Simulation summary

With r²SCAN, we obtain for Ru3Ba4O10 (space group Cmce, No. 64) a volume of 14.8 Å³ per atom.
Calculations on Mo2Nb2C3 (space group C2/m, No. 12) with r²SCAN yield a volume of 12.1 Å³ per atom.
With r²SCAN, we obtain for RuLa3Sr (space group Pm-3m, No. 221) a volume of 37.4 Å³ per atom.
Calculations on Ta8SnZn15N24 (space group P1, No. 1) with r²SCANh yield a volume of 12.8 Å³ per atom.
Calculations on Ti8Nb2CrSb5 (space group I422) with PBEsol yield a volume of 17.7 Å³ per atom.
With r²SCAN, we obtain for MgZn3S4 (space group I-42m) a volume of 20.3 Å³ per atom.
Calculations on NiPrGe3 (space group Cmmm, No. 65) with r²SCAN yield a volume of 18.9 Å³ per atom.
Calculations on W2MnYO8 (space group P2, No. 3) with r²SCAN+U yield a volume of 11.9 Å³ per atom.
Calculations on InPdNb2 (space group Fm-3m, No. 225) with r²SCAN yield a volume of 18.1 Å³ per atom.
With HSE06, we obtain for CaAlTaO5 (space group C2/c) a volume of 12.7 Å³ per atom. In the lab, CaAlTaO5 (P21/c) shows a volume of 12.47 Å³/atom (170 K, diffraction).
Calculations on MgMnO3 (space group R-3) with r²SCAN+U+rVV10 yield a volume of 9.6 Å³ per atom.
With r²SCAN, we obtain for In4ZnHo5 (space group P4/mmm, No. 123) a volume of 25.0 Å³ per atom.
Calculations on Ru3V2Mg (space group P4/mmm, No. 123) with r²SCAN+rVV10 yield a volume of 13.8 Å³ per atom.
With r²SCAN, we obtain for TaSc4N5 (space group I4/m, No. 87) a volume of 11.0 Å³ per atom.
Calculations on Mn5MgO8 (space group I-4m2, No. 119) with HSE06 yield a volume of 11.1 Å³ per atom.
Calculations on WAu2O4 (space group P-1, No. 2) with r²SCAN yield a volume of 14.9 Å³ per atom.
With r²SCANh, we obtain for Lu8Bi7NbO32 (space group C2) a volume of 12.4 Å³ per atom.
Calculations on delafossite CuSmO2 with HSE06 yield a volume of 16.5 Å³ per atom. Experiment gives it a volume of 16.51 Å³/atom (diffraction).
Calculations on Lu7Y8CoO16(O2)8 (space group Cm) with r²SCAN yield a volume of 12.3 Å³ per atom.
With r²SCAN+rVV10, we obtain for alpha-CdSO4 (space group Pmn21) a volume of 12.0 Å³ per atom. Experiment gives it a volume of 12.12 Å³/atom (diffraction).
With r²SCAN+D4, we obtain for Sb10Se3 (space group R-3m, No. 166) a volume of 29.6 Å³ per atom.
Calculations on LuPr7Cs24Sb16O48 (space group P-3m1, No. 164) with r²SCAN yield a volume of 23.2 Å³ per atom.
With optB86b-vdW, we obtain for Pt2K2Ge (space group P-3m1, No. 164) a volume of 32.5 Å³ per atom.
With r²SCAN+rVV10, we obtain for Ca3Ga3TaSi2O14 (space group P321) a volume of 12.2 Å³ per atom. As measured, it has a volume of 12.34 Å³/atom (293 K, diffraction).